Calculated properties

compound, symmetry, system, method, remark, result, experiment
ZrCl (zirconium monochloride), -, isolated sheet, DFT (r2SCAN), without LO-TO splitting, highest-frequency Γ mode without LO–TO splitting 305 cm^-1, -
ordered Zr0.75Hf0.25O2, "I-42m, no. 121", -, DFT-PBE, doubtful, average distance from the Hf site to its 4 nearest neighbors 2.063 Å, -
γ-CuI, F-43m, at 2 GPa, GFN1-xTB (tight binding), -, cell volume per atom 28.7 Å³ per atom, CuI (F-43m) at ambient pressure: volume 27.74 Å³/atom (diffraction)
CaPbSb4O12, "P-31m, no. 162", -, MACE-MPA-0 (machine-learned potential), -, E_f -1.85 eV atom⁻¹, -
AlNbTiC, "P-3m1, no. 164", biaxially strained by -0.75% in the (0001) plane, PET-MAD-S 1.6 (machine-learned potential), -, strain energy per atom 1.628 meV/atom; average in-plane stress (tensile positive) -2.494 GPa, -
NiSrGeO4, "Pnma, no. 62", -, PBE+U, -, highest spin moment of any atom 1.790 Bohr magnetons, -
rock-salt zinc oxide, "Fm-3m, no. 225", biaxially strained by +0.8% in the (001) plane, PBE+D3(BJ), -, effective mass of electrons 0.17 mₑ, "unstrained ZnO (wurtzite, P63mc): electron mass 0.27 m_e"
ordered CuS0.8Se0.2, "R3m, no. 160", -, PET-MAD-S 1.6 (machine-learned potential), -, E_f -0.28 eV atom⁻¹, -
ordered Mg0.5Zn0.5S0.5Se0.5, "P3m1, no. 156", biaxially strained by +2.4% in the (0001) plane, DFT-PBEsol, without LO-TO splitting, highest-frequency Γ mode without LO–TO splitting 334 cm^-1, -
VTiCN, "R3m, no. 160", using the TiNbCN cell parameters, PW91, -, mean density of states in a window of roughly ±0.2 eV centred on E_F 0.517 states/eV per atom; average Fermi velocity 3.573 10⁵ m/s, -
Sn2ZrBa3O9, "P-3m1, no. 164", -, rigid-ion Morse (force field), without LO-TO splitting, highest-frequency Γ mode without LO–TO splitting 844 cm^-1, -
HfMoN2, P-3m1, -0.8% biaxial strain in the (11-20) plane, DFT (r2SCAN), -, unit-cell edge length a 2.946 Å; unit cell dimension c 5.706 Å; mass density 11.63 g/cm3; average nearest-neighbor distance 2.219 Å; distance from hafnium to the closest atom in its first coordination shell 2.229 Å; maximum distance from Hf to its first-shell neighbors 2.232 Å, -